Computed values

At the r²SCAN level, In substituting for Zn (site 2 of 2) in Hf2Zn3Ga in Fmmm (1 in 18) shows a lattice constant a of 6.328 Å, a lattice constant b of 8.565 Å, a lattice constant c of 14.83 Å, a mean distance from the doped site to its 3 nearest neighbours of 2.562 Å and a change in volume per atom of 1.326 %.
At the r²SCAN level, a Cr dopant on an Ir site in CaIrO$_3$ in P6$_3$22 (site fraction 1/6) shows a lattice constant a of 5.477 Å, a lattice constant c of 5.152 Å, a mean distance from the doped site to its 6 nearest neighbours of 1.946 Å and a change in volume per atom of -0.881 %.
According to r²SCAN, Nb substituting for Ru in B2 TiRu in Pm-3m (6.25% Nb) has a lattice constant a of 3.076 Å, a mean distance from the doped site to its 8 nearest neighbours of 2.679 Å and a change in volume per atom of 0.930 %.
At the r²SCAN level, a Se dopant on an In site in chalcopyrite CuInS$_2$ in I-42d (site fraction 1/8) shows a lattice constant a of 5.534 Å, a lattice constant c of 11.13 Å, a mean distance from the doped site to its 4 nearest neighbours of 2.676 Å and a change in volume per atom of 0.476 %.
At the GGA-PBEsol level, a C dopant on a N site in UN$_2$ in Fm-3m (site fraction 1/32) shows a lattice constant a of 5.229 Å, a mean distance from the doped site to its 4 nearest neighbours of 2.280 Å and a change in volume per atom of 0.214 %.
At the r²SCAN level, Ba$_4$SbSe$_2$Br in I4/mmm shows a lattice constant a of 6.794 Å and a lattice constant c of 13.63 Å.
At the r²SCAN level, MgPb$_2$Sn$_2$S$_5$ in R3m shows a lattice constant a of 4.062 Å and a lattice constant c of 50.50 Å.
According to r²SCAN, In$_6$As$_5$Sb in P-4m2 has a lattice constant a of 4.378 Å and a lattice constant c of 18.52 Å.
According to r2SCAN+D3(BJ), a Rh dopant on a Ti site in ZrTiSe$_4$ in P2/m (x_Rh = 12.5%) has a lattice constant a of 6.067 Å, a lattice constant b of 3.665 Å, a lattice constant c of 6.315 Å, a mean distance from the doped site to its 6 nearest neighbours of 2.564 Å and a change in volume per atom of -1.165 %.
At the r²SCAN level, a Pt dopant on a Ru site in MgRu$_2$B$_2$ in P4/mbm (site fraction 1/12) shows a lattice constant a of 6.117 Å, a lattice constant c of 2.861 Å, a mean distance from the doped site to its 6 nearest neighbours of 2.391 Å and a change in volume per atom of 1.105 %.
At the r2SCAN+D3(BJ) level, Ag substituting for Bi (6-fold site) in laitakarite (Bi4Se3) in R-3m (6.25% Ag) shows a lattice constant a of 4.209 Å, a lattice constant c of 40.90 Å, a mean distance from the doped site to its 6 nearest neighbours of 2.955 Å and a change in volume per atom of -2.315 %.
According to r²SCAN, Ti$_6$C$_2$O in P4$_2$/mnm has a lattice constant a of 4.989 Å and a lattice constant c of 9.232 Å.
According to GGA-PBEsol, YbCr$_2$Si$_2$ in I4/mmm has a lattice constant a of 3.715 Å, a lattice constant c of 10.83 Å, a density of 7.407 g/cm³, a mean distance to the nearest neighbour of 2.487 Å and a shortest distance between two atoms of 2.386 Å.
According to r²SCAN, a 2D sheet of Hf$_2$TiSe$_2$Te$_4$ has a lattice constant a of 3.852 Å, a lattice constant b of 20.06 Å and a height between the outermost atoms of 3.620 Å.
At the r²SCAN level, Si substituting for As in B4PAsSb2 in Pmm2 (1 in 8) shows a lattice constant a of 3.497 Å, a lattice constant b of 3.494 Å, a lattice constant c of 9.961 Å, a mean distance from the doped site to its 4 nearest neighbours of 2.067 Å and a change in volume per atom of -0.247 %.
At the r²SCAN level, Cd$_2$Zn$_3$S$_2$Se$_3$ in Cm shows a lattice constant a of 7.014 Å, a lattice constant b of 4.050 Å and a lattice constant c of 16.88 Å.
According to GGA-PBEsol, Sn substituting for Ni in InNiO3 in R3c (1 in 8) has a lattice constant a of 5.240 Å, a lattice constant c of 13.57 Å, a mean distance from the doped site to its 6 nearest neighbours of 2.059 Å and a change in volume per atom of 3.636 %.
According to r²SCAN, a Zn dopant on a Mg site in Rb$_3$MgH$_5$ in I4/mcm (site fraction 1/4) has a lattice constant a of 7.879 Å, a lattice constant c of 12.12 Å, a mean distance from the doped site to its 4 nearest neighbours of 1.657 Å and a change in volume per atom of -1.617 %.
According to r²SCAN, an Al dopant on a Zn site (site 1 of 3) in Cd$_3$Zn$_3$STe$_5$ in P1 (site fraction 1/6) has a lattice constant a of 4.433 Å, a lattice constant b of 7.208 Å, a lattice constant c of 11.62 Å, a mean distance from the doped site to its 4 nearest neighbours of 2.664 Å and a change in volume per atom of 1.232 %.
At the r²SCAN level, Cu2GeTe3 in Cc shows a lattice constant a of 7.314 Å, a lattice constant b of 12.69 Å and a lattice constant c of 7.350 Å.
According to r²SCAN, a Ga dopant on a Te site (site 3 of 5) in In$_7$Te$_{10}$ in R32 (site fraction 1/20) has a lattice constant a of 15.18 Å, a lattice constant c of 19.18 Å, a mean distance from the doped site to its 2 nearest neighbours of 2.742 Å and a change in volume per atom of -0.554 %.
At the r²SCAN level, a Ge dopant on a C site in Ti$_3$CN$_2$ in P2$_1$/m (site fraction 1/4) shows a lattice constant a of 4.351 Å, a lattice constant b of 4.342 Å, a lattice constant c of 6.852 Å, a mean distance from the doped site to its 6 nearest neighbours of 2.332 Å and a change in volume per atom of 5.695 %.
According to GGA-PBEsol, Heusler-type Mn$_3$Si (remark: doubtful) has a lattice constant a of 5.567 Å, a density of 7.428 g/cm³, a mean distance to the nearest neighbour of 2.410 Å and a mean distance from Mn to its 8 nearest neighbours of 2.410 Å. Experiment gives it a = 5.728 Å (DO3, powder, X-ray diffraction) and a density of 6.6 g/cm³ (cubic, theoretical density).
At the r²SCAN level, a Zn dopant on an In site (next to 1 As and 3 Sb) in In$_2$Al$_4$AsSb$_5$ in P1 (site fraction 1/4) shows a lattice constant a of 4.277 Å, a lattice constant b of 7.236 Å, a lattice constant c of 11.61 Å, a mean distance from the doped site to its 4 nearest neighbours of 2.628 Å and a change in volume per atom of -2.060 %.
At the r²SCAN level, Fe substituting for Ga in In5Ga3As8 in P3m1 (1 in 6) shows a lattice constant a of 8.383 Å, a lattice constant c of 6.894 Å, a mean distance from the doped site to its 4 nearest neighbours of 2.468 Å and a change in volume per atom of -0.168 %.
At the r²SCAN level, a Si dopant on an As site (9-fold site) in YRu$_6$As$_4$ in P-6m2 (site fraction 1/12) shows a lattice constant a of 7.117 Å, a lattice constant c of 3.819 Å, a mean distance from the doped site to its 9 nearest neighbours of 2.480 Å and a change in volume per atom of -0.561 %.
At the r²SCAN level, Sc$_6$As$_3$PS$_2$ in C2/m shows a lattice constant a of 16.53 Å, a lattice constant b of 3.793 Å and a lattice constant c of 7.590 Å.
According to r²SCAN, Zn substituting for In (site 1 of 2) in YSc2In3Se6 in C2/m (1 in 9) has a lattice constant a of 6.910 Å, a lattice constant b of 11.96 Å, a lattice constant c of 7.924 Å, a mean distance from the doped site to its 6 nearest neighbours of 3.185 Å and a change in volume per atom of -1.429 %.
At the r²SCAN level, theta-Al$_2$O$_3$ shows a lattice constant a of 11.81 Å, a lattice constant b of 2.910 Å and a lattice constant c of 5.620 Å. In experiments on it, a = 11.854, b = 2.904, c = 5.622 Å (neutron powder diffraction, on the paper's own axes).
At the r²SCAN level, a Ba dopant on a Sr site in Sr$_2$AuCu$_3$Sn$_4$ in C222 (site fraction 1/6) shows a lattice constant a of 6.499 Å, a lattice constant b of 6.502 Å, a lattice constant c of 10.90 Å, a mean distance from the doped site to its 16 nearest neighbours of 3.558 Å and a change in volume per atom of 1.029 %.
According to GGA-PBEsol, Rh$_3$Ni in Pm-3m has a lattice constant a of 3.722 Å, a density of 11.83 g/cm³, a mean distance to the nearest neighbour of 2.632 Å and a shortest distance between two atoms of 2.632 Å.
According to r²SCAN, an In dopant on a Pd site (site 2 of 4) in NbPd$_9$Al$_2$ in P4/mmm (site fraction 1/36) has a lattice constant a of 3.902 Å, a lattice constant c of 11.73 Å, a mean distance from the doped site to its 12 nearest neighbours of 2.801 Å and a change in volume per atom of 0.720 %.